First-principles data

GGA-PBEsol run on MgHf3N [#166] finished: volume = 17 Å³ per atom
MACE-MPA-0 (machine-learned potential) run on Ba6Sr8Ni [#148] finished: volume = 54 Å³ per atom
HSE run on Ga8S8TeSe3 [#25] finished: volume = 25 Å³ per atom
MACE-MPA-0 (machine-learned potential) run on Zr2Ta3Si4 [P21/c] finished: volume = 17 Å³ per atom
GGA-PBEsol run on Ta3NbMn2In2 [#139] finished: volume = 17 Å³ per atom
HISS run on V7Ir [#229] finished: volume = 13 Å³ per atom
SevenNet-0 (machine-learned potential) run on MnIr3 [#194] (remark: not the ground state) finished: volume = 14 Å³ per atom
PET-OMat-S (machine-learned potential) run on YScCr2O8 [#119] finished: volume = 13 Å³ per atom
GGA-PBEsol run on ScCoNiGe2 [#119] finished: volume = 15 Å³ per atom
Stillinger-Weber (force field) run on zinc-blende CdSe [F-43m] finished: volume = 28 Å³ per atom [experimental value: CdSe (P63mc): volume 28.05 Å³/atom (diffraction)]
GGA-PBEsol run on Sr5Ga2 [#15] finished: volume = 39 Å³ per atom
PET-OMAD-S (machine-learned potential) run on RuRhPtAl3 [Amm2] finished: volume = 13 Å³ per atom
PET-OMat-S (machine-learned potential) run on ordered Sc0.5Ga0.5N [#166] finished: volume = 11 Å³ per atom
GGA-PBEsol run on Sc4In2O [#139] finished: volume = 20 Å³ per atom
GGA-PBEsol run on NiAlPb [F-43m] finished: volume = 18 Å³ per atom
MACE-MPA-0 (machine-learned potential) run on Sc2TiRh3 [#123] finished: volume = 16 Å³ per atom
GGA-PBEsol run on AgZnPS3O [#1] finished: volume = 20 Å³ per atom
MACE-MPA-0 (machine-learned potential) run on Zn4HfSn3O12 [#2] finished: volume = 11 Å³ per atom
GGA-PBEsol run on BaSrLaO3 [#15] finished: volume = 18 Å³ per atom
r²SCAN run on BaScP [#129] finished: volume = 32 Å³ per atom
GGA-PBEsol run on ZrSSe [#62] finished: volume = 21 Å³ per atom
r2SCAN+D3(BJ) run on Pt2PdTeSe5 [Cm] finished: volume = 21 Å³ per atom
r²SCAN run on SrCaPd2Ga4Si2 [#5] finished: volume = 19 Å³ per atom
r²SCAN run on Cs2NaVO4 [#11] finished: volume = 19 Å³ per atom [experimental value: volume 20.14 Å³/atom (diffraction)]
EAM (force field) run on Co2Pt2Ni3 [R-3m] finished: volume = 12 Å³ per atom
PET-OMAD-S (machine-learned potential) run on Ba2P [Fd-3m] finished: volume = 47 Å³ per atom
r²SCAN run on Ba4In3GaBi4 [#156] finished: volume = 37 Å³ per atom
r2SCAN+SOC run on Y2Pt2In [#127] finished: volume = 22 Å³ per atom
r²SCAN run on IrF3 [#167] finished: volume = 12 Å³ per atom [experimental value: volume 12.13 Å³/atom (diffraction)]
MACE-MPA-0+D3(BJ) (machine-learned potential) run on ordered Mg0.4Zn0.6O [#5] finished: volume = 12 Å³ per atom
HISS run on La2Ni3PtSi2Ge2 [I212121] finished: volume = 17 Å³ per atom
r²SCAN run on PtNiGe2 [#11] finished: volume = 15 Å³ per atom